Formula & Symmetry & System & experimental value & Functional & Remark & Result \\
\hline
Li2LaIn & Fm-3m & - & - & PBEsol & - & near-Fermi-level density of states (DOS, window half-width ≈ 0.2 eV) 0.271 states/eV per atom; ⟨v_F⟩ 3.528 10⁵ m/s; direction-averaged Drude plasma frequency 1.873 eV; directionally averaged resistivity–mean free path product 52.24 10⁻¹⁶ Ω m² \\
FeCoPdNi & #47 & uniaxial strain ∥ [100]: -2% & unstrained Fe0.25Co0.25Ni0.25Pd0.25 (alloy, Fm-3m): saturation moment per atom 1.478 μB (magnetization isotherm at 50 K) & PBEsol & - & net magnetic moment μ 1.37 μ_B/atom \\
PdIn3 & #221 & - & - & PET-OMat-S (machine-learned potential) & - & C11 68.76 GPa; C12 52.79 GPa; C44 -2.82 GPa \\
RuIrCo2 & P4/mmm & - & - & PET-OMat-S (machine-learned potential) & - & wavenumber of the lowest-lying optical phonon at the Brillouin zone centre (negative if imaginary) 133.6 cm⁻¹ \\
Ag11CuSn4 & #25 & biaxially strained by -1.2% in the (001) plane & - & revTPSS & doubtful: the k-mesh, or the interpolation on it, may be too coarse & near-Fermi-level density of states (DOS, window half-width ≈ 0.4 eV) 0.262 states/eV per atom \\
Hf2S3Se & #44 & - & - & MACE-MPA-0 (machine-learned potential) & - & wavenumber of the lowest-lying optical phonon at the Brillouin zone centre (negative if imaginary) 43.78 cm⁻¹ \\
Ga2Al2AsP3 & #42 & uniaxial strain ∥ [010]: +1% & - & HSE06@PBE & - & calculated minimum direct band gap 2.176 eV \\
B6N5P & R32 & - & - & rev-vdW-DF2 & - & E_form -0.88 eV atom⁻¹ \\
AlVC2 & R3m & - & - & PW91 & - & calculated minimum direct band gap 1.450 eV \\
InGaSe3 & P63/mmc & - & - & PET-OMAD-S (machine-learned potential) & - & E_form -0.36 eV atom⁻¹ \\
MnN2O6 & Pa-3 & - & volume 11.85 Å³/atom (diffraction) & PBEsol & - & atomic volume 12.4 Å³ per atom \\
FeIr6Au & #123 & - & - & MACE-MPA-0 (machine-learned potential) & - & E_form 0.17 eV atom⁻¹ \\